First-principles data

HSE06 run on BiLuO3 (No. 62), (100) surface, 9.1-Å-thick slab finished: calculated smallest valence-to-conduction band gap at the same k-point = 3.266 eV
PBEsol run on Al3Cu2Ni (No. 123), (110) surface, 10.4-Å-thick slab (remark: doubtful) finished: DOS within ~0.2 eV of EF = 0.289 states/eV per atom
r2SCAN run on Cd2Rb2OSe2 (No. 12), (010) surface, 10.6-Å-thick slab finished: conduction band minimum below the vacuum level = 2.81 eV
r2SCAN run on WVO4 (Pmn21) (remark: doubtful) finished: shortest interatomic distance d_min = 1.828 Å
PET-MAD-S 1.6 (machine-learned potential) run on Cu2HfSe2S (P21/m) finished: mean atomic volume = 20.1 A^3/atom
HSE06 run on CuAg7 (No. 65), neutral vacancy on the Ag sublattice (next to 12 Ag), 32-atom supercell, Ag-rich conditions (remark: doubtful: it includes the strain energy of another functional's geometry) finished: defect formation enthalpy ΔHf = 0.76 eV
PBEsol run on β-TaNO (No. 14) finished: calculated smallest valence-to-conduction band gap at the same k-point = 2.103 eV; vs measured: smallest direct gap = 2.67 eV (powder, optical)
PBEsol run on NiTi (Pnma), (010) surface, 6.1 Å film finished: vacuum work function = 4.38 eV
r2SCAN0 run on Ca3Mg2Cu2As4 (P-3m1) finished: calculated largest gap near EF = 1.831 eV, calculated occupied-unoccupied gap = 1.831 eV
OFR2 run on Hf3Zr4TiN8 (P3m1), C substituting for N (site 2 of 8), 12.5% C finished: DOS within ~0.4 eV of EF = 0.262 states/eV per atom
MACE-MPA-0 (machine-learned potential) run on cadmium metatantalate (No. 12) finished: Hill-averaged shear modulus GH = 45.22 GPa, Hill-averaged Young's modulus = 118.3 GPa, ν_VRH = 0.308, polycrystalline P-wave velocity = 4.649 km s⁻¹, transverse sound velocity vt of the polycrystalline aggregate = 2.447 km s⁻¹, Debye temperature derived from elastic moduli = 338.5 K
HISS run on SiS (Cmc21), sheet, 2 layers (remark: doubtful: this k-mesh is coarse for a metal) finished: conduction band minimum below the vacuum level = 4.54 eV
HSE06 run on GaNb4C2P (No. 187), Li at the Ga position, 1 of 4 replaced (remark: doubtful: it includes the strain energy of another functional's geometry) finished: ΔE_sub = 1.27 eV
HSE12s run on Sn3TaS8 (No. 10) finished: DOS within ~0.4 eV of EF = 0.149 states/eV per atom
r2SCAN run on perovskite AlTi3C, Mg at the Al position, 1 of 8 replaced finished: cell parameter a = 4.176 Å, mean dopant–neighbour distance over the 12 closest atoms = 3.009 Å, ΔV_atom/V_atom = 0.652 %
PBEsol run on Nb2Ti3ZrSb2 (No. 107) finished: bulk elastic modulus = 136 GPa
rMS-RPBEl run on Sc2TeSe (No. 123) finished: DOS within ~0.4 eV of EF = 0.723 states/eV per atom, ΔH_mix relative to ScSe (Fm-3m) and ScTe (Fm-3m) = 57.49 meV/atom
HSE06 run on TlLi2 (No. 63) finished: DOS within ~0.4 eV of EF = 0.260 states/eV per atom
PET-OMat-S (machine-learned potential) run on Ag2Se2S (No. 12) finished: mean atomic volume = 24.2 A^3/atom
HSE06 run on Si7C3 (I-4m2), neutral C vacancy (site 2 of 2), 50-atom cell, C-rich (remark: doubtful: it includes the strain energy of another functional's geometry) finished: defect formation enthalpy ΔHf = 3.97 eV
PBEsol+DMFT run on ZrIrCoZn (F-43m) finished: largest screened d-shell local moment in the paramagnetic phase = 0.190 Bohr magnetons, maximum instantaneous local moment of a d shell = 1.437 Bohr magnetons, quasiparticle mass enhancement = 1.341
PBEsol run on Al2CuAg3 (No. 99), (110) surface, 8.6-Å-thick slab finished: DOS within ~0.2 eV of EF = 0.314 states/eV per atom
r2SCAN run on Fe6MgGe4 (No. 166), (0001) surface, 19.5-Å-thick slab finished: net magnetic moment μ = 1.38 μB per atom
PET-OMat-S+D3(BJ) (machine-learned potential) run on ε-InSe (P-6m2), Ir substituting for In (site 2 of 2), 1 in 16 finished: ΔE_sub = 2.81 eV
PBEsol run on fergusonite LaNbO4 (C2/c), Mo substituting for La, 1 in 4 (remark: doubtful: differences from other cells or methods may come from unequal k-meshes, smearings or other settings) finished: largest single-site spin moment (m_max) = 1.774 Bohr magnetons
HSE12s run on AlIn5P2As4 (No. 156), Ti at the In position (site 2 of 5), Ti doping level: 5% (remark: doubtful) finished: calculated largest gap near EF = 1.031 eV
r2SCAN run on CuAu4 (No. 139), neutral vacancy on the Au sublattice (next to 12 Au), supercell of 25 atoms finished: mean radial displacement of the defect's first coordination shell (positive outward) = -0.053 Å, largest host-atom relaxation distance = 0.059 Å
PBEsol run on TaNbN (P21/m) finished: mean atomic volume = 13.3 A^3/atom
rev-vdW-DF2 run on Au5MgSr (No. 119), (100) surface, 7.1-Å-thick slab finished: vacuum work function = 4.70 eV
optB86b-vdW+U run on CdO (Fm-3m), W substituting for Cd, 1 in 16 finished: DOS within ~0.4 eV of EF = 0.199 states/eV per atom
r2SCAN run on Hg4Ag5P8Cl5 (No. 12) finished: cell parameter a = 14.53 Å, cell length b = 11.01 Å, c lattice constant = 6.302 Å
PBEsol run on Hf2Zr5C7 (R-3m), neutral C vacancy (site 2 of 4), 42-atom cell finished: DOS within ~0.4 eV of EF = 0.181 states/eV per atom